DFT results

HISS+SOC gives a slab model of the (010) surface of ScAlO3 (about 8 Å thick (on the ordered crystal's own axes), with Ga for the outermost Sc) a theoretical minimum vertical band gap of 5.628 eV.

HSE12s gives the (110) face of FeAs4 (C2/m, no. 12) (10.5 Å film) a theoretical minimum vertical band gap of 0.587 eV.

hybrid DFT (HSE06) predicts that the (010) face of CdZn2S3 (Cc, no. 9) (17.6 Å film) has a theoretical minimum vertical band gap of 3.005 eV.

hybrid DFT (HSE06) predicts that the (100) face of anti-B-sesquioxide-type Mg3N2 (C2/m, no. 12) (15.3 Å film) has a theoretical minimum vertical band gap of 1.633 eV. Experiment gives bulk Mg3N2 (Ia-3) a band gap of 2.8 eV.

hybrid DFT (HSE06) predicts that the (010) face of Ge3Se2Te (P21/m, no. 11) (10.1 Å film) has a theoretical minimum vertical band gap of 0.931 eV.

N12-SX gives Na2CdSTe (P3m1, no. 156) a theoretical minimum vertical band gap of 2.236 eV.

HSE12 gives the (11-20) face of MgSnF6 (R-3, no. 148) (5.3 Å film) (remark: doubtful: the cells may differ in a second way, such as a distortion that only some of them made, so their differences needn't come from the stated change) a theoretical minimum vertical band gap of 8.270 eV.

DFT (r2SCAN) predicts that FrZnAs (P-6m2, no. 187) has a theoretical minimum vertical band gap of 0.462 eV.